DFT results

## Cs₂HgCdCl₆ (Fm3̄m, No. 225)
r2SCAN+rVV10 results
mean electron effective mass: 0.23 electron masses

## CuTe₂I (P2₁/c, No. 14)
r2SCAN+rVV10 results
mean electron effective mass: 1.02 electron masses

## LiMg₄BiSb₂ (R3̄m, No. 166)
DFT (r2SCAN) results
mean electron effective mass: 0.28 electron masses

## CuHfTaS5 (P21/m)
r2SCAN+rVV10 results
mean electron effective mass: 0.57 electron masses

## Cu₂ZnSiSe₄ (I4̄, No. 82)
DFT (r2SCAN) results
mean electron effective mass: 0.15 electron masses

## LuTeCl (Pmmn, No. 59)
DFT (r2SCAN) results
mean electron effective mass: 0.93 electron masses

## scheelite-type SrMoO₄
DFT (r2SCAN) results
mean electron effective mass: 2.82 electron masses

## LiCaAs (Pnma, No. 62)
r2SCAN, without spin-orbit coupling results
mean electron effective mass: 0.63 electron masses

## AgH2F3 (Immm)
r2SCAN+D4 results
mean electron effective mass: 0.59 electron masses

## tetragonal SrSnO3 (I4/mcm)
DFT (r2SCAN) results
mean electron effective mass: 0.31 electron masses

## GaGe₂Te (P3̄m1, No. 164)
r2SCAN+D4 results
mean electron effective mass: 0.19 electron masses

## AgZn₂GaTe₄ (I4̄2m, No. 121)
r2SCAN+rVV10 results
mean electron effective mass: 0.11 electron masses

## cubic double perovskite Ba₂MgWO₆
DFT (r2SCAN) results
mean electron effective mass: 1.19 electron masses

## RhI₃ (P1̄, No. 2)
r2SCAN+rVV10 results
mean electron effective mass: 0.99 electron masses

## CdSnTeO₆ (P312, No. 149)
r2SCAN+rVV10 results
mean electron effective mass: 0.27 electron masses

## beta-CuI (P3̄m1, No. 164)
r2SCAN+rVV10 results
mean electron effective mass: 0.25 electron masses
measured: CuI (F-43m): electron mass = 0.3 m_e (quoted handbook value)

## BaZnInP₂ (R3̄m, No. 166)
DFT (r2SCAN) results
mean electron effective mass: 0.25 electron masses

## MgAl₂Te₄ (R3̄m, No. 166), carriers: electrons
HSE06 with spin-orbit coupling where it matters results
mean electron effective mass: 0.34 electron masses

## Cs3Ag2Pb2Cl9 (Cmce)
DFT (r2SCAN) results
mean electron effective mass: 0.57 electron masses

## Zn2SeBr2 (P-4m2)
DFT (r2SCAN) results
mean electron effective mass: 0.25 electron masses

## CdIn₂S₄ (I4̄, No. 82)
DFT (r2SCAN) results
mean electron effective mass: 0.23 electron masses
measured: CdIn2S4 (Fd-3m): electron mass = 0.18 m_e

## Li2TlAlS4 (I-4)
DFT (r2SCAN) results
mean electron effective mass: 0.52 electron masses

## SnSiO₄ (P2/c, No. 13)
DFT (r2SCAN) results
mean electron effective mass: 0.32 electron masses

## HfSnO₄ (Cmmm, No. 65)
DFT (r2SCAN) results
mean electron effective mass: 0.37 electron masses